DFT results

formula; space group; case; method; result; measured
MgCd2TeO6; R3; -; DFT-HSE06; atomic volume 12.3 Å3/atom; -
rhombohedral K₃Cu₃As₂; R3̄m, rhombohedral; temperature: 600, bands: hse06, doping: 20; Boltzmann transport with scattering in proportion to the density of states (r²SCAN's bands fitted to HSE06's, with spin-orbit coupling); "n-type Seebeck coefficient S (n = 10²⁰ cm⁻³, T = 600 K, scattering rate ∝ DOS) -173 uV/K; S (p = 10²⁰ cm⁻³, T = 600 K, τ⁻¹ ∝ DOS) 305 uV/K"; -
orthorhombic NaCdSb; Pnma, orthorhombic; -; DFT-HSE06; calculated minimum direct band gap 0.57 eV; -
TlSe-type KInS₂; -; -; r²SCAN+rVV10; atomic volume 24.9 Å3/atom; KInS2 (C2/c): volume = 27.91 Å³/atom (diffraction)
YInS3; R3m; -; DFT-HSE06; calculated minimum direct band gap 2.02 eV; -
triclinic (HF)₃(NF₃); P1, triclinic; -; r²SCAN+D3; ΔH_f -1.20 eV per atom; -
tetragonal CdBeSiO₄; I4̄, tetragonal; -; DFT-r2SCAN; "density 4.49 g/cm3; energy relative to the most stable decomposition products 1 meV per atom; atomization energy per atom 5.53 eV per atom"; -
tetragonal ThRhSi; I4₁md, tetragonal; -; DFT-r2SCAN; ΔH_f -1.05 eV per atom; -
trigonal AsTeI; P3m1, trigonal; -; DFT-HSE06; calculated E_gap 1.45 eV; -
tetragonal LiSr₂TcO₆; I4/m, tetragonal; -; DFT-r2SCAN; total magnetic moment per atom 0.00 μ_B/atom; -
monoclinic LiAsP₂O₇; P2₁/c, monoclinic; -; DFT-r2SCAN; calculated minimum direct band gap 5.14 eV; -
monoclinic Zr₃TiO₈; Pc, monoclinic; -; DFT-r2SCAN; ΔH_f -3.62 eV per atom; -
orthorhombic CdIBr; Pmmn, orthorhombic; -; r²SCAN+D4; "density 4.75 g/cm3; energy relative to the most stable decomposition products 48 meV per atom"; -
Ca4Bi2O; I4/mmm; -; DFT-HSE06; calculated E_gap 1.45 eV; -
cubic rhenium ditelluride; F4̄3m, cubic; -; r²SCAN+rVV10; ΔH_f -0.03 eV per atom; -
orthorhombic Na₂LuSiO₄F; Pbcn, orthorhombic; -; a learned potential, on a structure that the potential relaxed and DFT didn't; "mean atomic volume of the structure optimised with a machine-learned potential and not with DFT 12.99 Å3/atom; MLIP formation energy (MLIP-relaxed structure, no DFT relaxation) -3.188 eV per atom; MLP-predicted formation energy with respect to competing phases for a structure relaxed by the MLP only, without DFT 75 meV per atom"; -
Zn3B7O13Cl; R3c; -; r²SCAN+rVV10; atomic volume 9.1 Å3/atom; -
tetragonal FeSb₂O₄; P4₂/mbc, tetragonal; -; DFT-r2SCAN; ΔH_f -1.38 eV per atom; -
Ag2CdO(CO3); Pmn21; -; r²SCAN+rVV10; atomic volume 13.9 Å3/atom; -
LiCoSe2; P-3m1; -; DFT-r2SCAN; atomic volume 16.6 Å3/atom; -
monoclinic tungsten(V) oxytribromide; P2₁/c, monoclinic; -; r²SCAN, of the electrons alone, at long wavelengths; "refractive index 2.331; birefringence Δn 0.412"; -
LiGe; I41/amd; -; DFT-r2SCAN; "total solar absorptance of a smooth, flat surface 38 %; plasmonic quality factor −ε_1/ε_2 at 633 nm 0.00; optical reflectivity at a wavelength of 633 nm 56 %; visible light transmittance of a film 10 nm thick 17 %; difference in reflectivity between polarization directions at a wavelength of 633 nm 11 points; ratio of the second-largest to the largest principal plasma energy 1"; -
monoclinic Hg₂SnCl₆; C2/m, monoclinic; -; r²SCAN+rVV10; ΔH_f -0.97 eV per atom; -
monoclinic InSn₂Cl₅; P2₁/c, monoclinic; -; DFT-r2SCAN; ΔH_f -1.11 eV per atom; -